## TaRh in Pnma
DFT-PBEsol results
remark: without LO-TO splitting
highest-frequency Γ mode without LO–TO splitting: 232 1/cm

## BaGeBr<sub>6</sub> in Fm-3m
DFT-PBEsol results
remark: without LO-TO splitting
highest-frequency Γ mode without LO–TO splitting: 204 1/cm

## Ta6AlGaP in P-6
MACE-MPA-0 (machine-learned potential) results
remark: without LO-TO splitting
highest-frequency Γ mode without LO–TO splitting: 358 1/cm

## Y<sub>2</sub>IrNi<sub>3</sub> in R-3m
PET-OMat-S (machine-learned potential) results
remark: without LO-TO splitting
highest-frequency Γ mode without LO–TO splitting: 255 1/cm

## C<sub>10</sub>H<sub>8</sub>Br<sub>2</sub>Fe in P2<sub>1</sub>, 1 GPa
rVV10 results
remark: without LO-TO splitting
highest-frequency Γ mode without LO–TO splitting: 3175 1/cm
expt.: C10H8Br2Fe (P21) at ambient pressure: highest zone-centre phonon 3110 cm⁻¹ (powder, 295 K, FTIR in KBr pellet)

## Ag2 Be1 Ge1 S4 in I4̄2m, #121
DFT-PBEsol results
remark: without LO-TO splitting
highest-frequency Γ mode without LO–TO splitting: 559 1/cm

## Al<sub>4</sub>BP<sub>5</sub> in R3m
PET-OMAD-S (machine-learned potential) results
remark: without LO-TO splitting
highest-frequency Γ mode without LO–TO splitting: 699 1/cm

## WRu<sub>8</sub> in I4/mmm
HSE03 results
remark: without LO-TO splitting
highest-frequency Γ mode without LO–TO splitting: 231 1/cm